Computed values

Mg3Zr2Ru (P4/mmm) was studied in r2SCAN+SOC, where its electronic DOS in a window of about ±0.2 eV centered on the Fermi energy equals 0.886 states/eV per atom. ZnSnSSe (Cm, no. 8) was studied in DFT-r2SCAN, where its elastic-constant Debye temperature T$_{D}$ equals 137.7 K. Within PBEsol+SOC, hexagonal CsVCl$_{3}$ (remark: not the ground state) is found to have a largest atomic spin magnetic moment of 2.600 μB and a magnitude of the largest atomic orbital magnetic moment of 0.034 μB. As measured, it has an ordered moment of 1.97 μB (for V, neutron diffraction). V$_{4}$GaSi (P4/mmm, no. 123) was studied in DFT-PBEsol, where its mean atomic volume equals 13 Å3/atom. ZrMo$_{2}$N$_{3}$ (R32, no. 155) was studied in r2SCAN+D3(BJ)-ATM, where its electronic DOS in a window of about ±0.4 eV centered on the Fermi energy equals 0.461 states/eV per atom. Within DFT-HSE06, MoPtAl$_{2}$ (P4/mmm, no. 123) (-3% equibiaxial strain in (001)) is found to have a mean atomic volume of 14 Å3/atom. MgIn$_{2}$GeN$_{4}$ (Pm, no. 6) was studied in SevenNet-0 (machine-learned potential), where its mean atomic volume equals 14 Å3/atom. Within DFT-r2SCAN, Ca$_{2}$MgS$_{3}$ (P-3m1, no. 164) is found to have an elastic-constant Debye temperature T$_{D}$ of 485.8 K. Within DFT-HSE06, WNi$_{2}$ (Immm, no. 71) (-1% equibiaxial strain in (001)) is found to have a mean atomic volume of 12 Å3/atom. Within DFT-HSE06, HfGeS$_{2}$ (R-3m, no. 166) (in the HfSnS$_{2}$ lattice) is found to have an electronic DOS in a window of about ±0.2 eV centered on the Fermi energy of 0.390 states/eV per atom and an avg. Fermi velocity v$_{F}$ of 7.334 10⁵ m/s. Within AFQMC, CsRbNa2S2 (P4mm) is found to have a cohesive energy of 2.901 eV/atom. RbYSeTe (R3m, no. 160) was studied in DFT-r2SCAN, where its mean atomic volume equals 34 Å3/atom. TiMo$_{2}$NbC$_{4}$ (Pmm2, no. 25) was studied in DFT-PBEsol (remark: without LO-TO splitting), where its highest phonon wavenumber at q = 0 (without LO–TO splitting) equals 677 1/cm. Ti4PAsBiSb (P2/m) was studied in MACE-MPA-0 (machine-learned potential), where its K$_{0}$ equals 91 GPa. Within AM05, MgSc$_{2}$In (C2/m, no. 12) is found to have an electronic DOS in a window of about ±0.4 eV centered on the Fermi energy of 0.906 states/eV per atom. TaTi4CN4 (P3m1) was studied in DFT-r2SCAN, where its heat of formation equals -1.3 eV/atom. Nb$_{2}$HfC$_{3}$ (Immm, no. 71) was studied in DFT-r2SCAN, where its crystallographic density D$_{x}$ equals 9.537 g/cm^3, its mean nearest-neighbour (NN) spacing equals 2.259 Å, its unit-cell parameter a equals 3.204 Å, its b lattice parameter equals 4.531 Å, its c equals 9.605 Å and its Hf-site bond length averaged over the 6 nearest neighbours equals 2.274 Å. Within B3LYP, AgAuCd$_{2}$Ga$_{2}$Te$_{6}$ (P1, no. 1) is found to have a mean atomic volume of 34 Å3/atom. Within DFT-r2SCAN, Sc2Co (I4/mcm) (remark: without LO-TO splitting) is found to have a highest phonon wavenumber at q = 0 (without LO–TO splitting) of 254 1/cm. Within r2SCAN+SOC, TaHfV2N4 (Pmm2) is found to have a heat of formation of -1.3 eV/atom. AcLaTl$_{2}$Se$_{4}$ (P2/m, no. 10) was studied in DFT-PBEsol, where its K$_{0}$ equals 39 GPa. chalcopyrite CdSiAs$_{2}$ (I-42d, no. 122) (+3% shear deformation between [110] and [001]) was studied in DFT-r2SCAN (remark: without LO-TO splitting), where its highest phonon wavenumber at q = 0 (without LO–TO splitting) equals 387 1/cm. Within DFT-HSE06, Zr$_{3}$Te (Pm-3m, no. 221) (remark: doubtful: it includes the strain energy of another functional's geometry) is found to have a heat of formation of -0.4 eV/atom. Within SCAN+rVV10, Mg$_{3}$CdTeS$_{3}$ (R3m, no. 160) (uniaxially strained by +1% along [11-20]) is found to have a mean atomic volume of 25 Å3/atom.